Calculated properties

Crystal	Symmetry	Case	measured	Method	Remark	Result
tetragonal Hg3I	I41/amd	spin polarization neglected	-	r2SCAN+rVV10	-	mass per unit volume 10.12 g/cm³; E_coh per atom 0.97 eV/atom; DOS at E_F 0.218 per eV per atom
trigonal Li2Pt3Cd7	P-3m1	-	-	r²SCAN	-	width of the hyperbolic energy window 0.00 eV; chroma C* 23; lightness L* 86; CIELAB a* 8; yellowness (b*) 22; minimum plasma energy over polarizations 6.85 eV
tetragonal K3Sr2As3	I-42m	-	-	r2SCAN+rVV10	-	mean atomic volume 31.8 Å3/atom
trigonal CaY5P4	P-3m1	-	-	GGA-PBEsol	-	mass per unit volume 3.95 g/cm³; DOS at E_F 0.29 per eV per atom
rhombohedral CaAl3C3	R3m	-	-	a learned potential, which relaxed it where DFT didn't	-	relaxed volume (MLIP only) 12.66 Å3/atom; MLIP formation energy of the MLIP-relaxed structure -0.131 eV/atom; MLIP hull distance at the MLIP-optimized geometry 208 meV atom⁻¹
monoclinic Bi(TeO3)F	P21	-	-	r2SCAN+D4	-	lowest optical phonon frequency at Γ 67 cm^-1; highest phonon frequency at Γ with the non-analytical term correction 785 cm^-1; smallest principal static dielectric constant 13.80
tetragonal Li2PdAs2	I41/amd	-	-	anisotropic Eliashberg theory in r2SCAN	-	r2SCAN superconducting critical temperature from the anisotropic Eliashberg equations 2.4 K
Na3Sb(AsF6)2F6	P-3	-	-	r²SCAN	-	static relative permittivity 3.6
orthorhombic CsNaO	Pmn21	-	-	G0W0 with spin-orbit coupling	-	calculated energy gap 3.41 eV
corundum-type In2O3	-	-	In2O3 (Ia-3): refractive index 2.0778 (at 643.8 nm, minimum-deviation prism)	r2SCAN with independent particles and G0W0's gap, at long wavelengths	-	long-wavelength birefringence in the independent-particle approximation 0.044; long-wavelength refractive index (IPA) 1.99
Na2SO4-V	-	-	highest zone-centre phonon 1154 cm⁻¹ (thenardite, Raman spectroscopy)	r2SCAN+rVV10	without LO-TO splitting	highest optical phonon frequency at Γ 1153 cm^-1
rhombohedral Ti2VB4C	R-3m	-	-	r²SCAN	-	net spin moment 0.00 μB/atom
orthorhombic Pb2SnF6	Aem2	-	-	a fit to the RPA's screening (on r2SCAN's bands)	-	screening parameter 1.28 Å⁻¹
tetragonal Na2PbSeBr2	I4/mmm	-	-	HSE	-	calculated energy gap 1.50 eV
monoclinic MgBe2Cl6	C2/c	-	-	r2SCAN+rVV10	-	formation energy with respect to competing phases 40 meV atom⁻¹
NbOBr2	C2	-	-	r2SCAN+rVV10	-	enthalpy of formation -1.78 eV/atom
PbSb2O6-type SrSb2O6	P-31m	-	-	r²SCAN	-	mass per unit volume 5.42 g/cm³; formation energy with respect to competing phases -104 meV atom⁻¹; E_coh per atom 4.74 eV/atom
Ca3AsCl3	Pm-3m	-	-	r²SCAN	-	calculated Kane energy E_P of the lowest direct interband transition 2.16 eV
L-Mg2NF	-	-	-	r²SCAN	-	shear modulus G 79 GPa; modulus of elasticity in tension 192 GPa
Li2PdSb	F-43m	-	-	r²SCAN	-	α²F-weighted log-average phonon energy from r2SCAN 12.4 meV; intrinsic London penetration depth calculated with r²SCAN 39 nm; ξ_clean (r²SCAN) 1940 nm; λ⟨ω²⟩ (r2SCAN) 164 meV²
cubic NaBaAs	F-43m	-	-	HSE	-	calculated direct band gap 2.22 eV
rhombohedral LiGeBr3	R-3	-	-	GGA-PBEsol	-	net spin moment 0.00 μB/atom
hexagonal Li5Cd	P-62m	-	-	r²SCAN	-	electron-phonon resistivity at 300 K 15.0 μΩ·cm
tetragonal Sr4SnS5	I4	-	-	HSE	-	net spin moment 0.00 μB/atom